Calculated properties

1. K2AuBr2Cl2 (#65): GGA-PBEsol (remark: without LO-TO splitting) top optical phonon 266 cm-1
2. InAl2B2N5 (#44), [001] axis strained uniaxially by -1.5%: HSE (remark: without LO-TO splitting) top optical phonon 975 cm-1
3. wurtzite cadmium monoxide, ε = +2% along [1-100], all other strain components zero: MACE-MPA-0 (machine-learned potential) (remark: without LO-TO splitting) top optical phonon 405 cm-1; vs lab value: unstrained CdO (rocksalt, Fm-3m): highest zone-centre phonon 262 cm⁻¹ (infrared measurements)
4. tetragonal VIr, (100)-plane biaxial strain: +0.5%: GGA-PBEsol (remark: without LO-TO splitting) top optical phonon 241 cm-1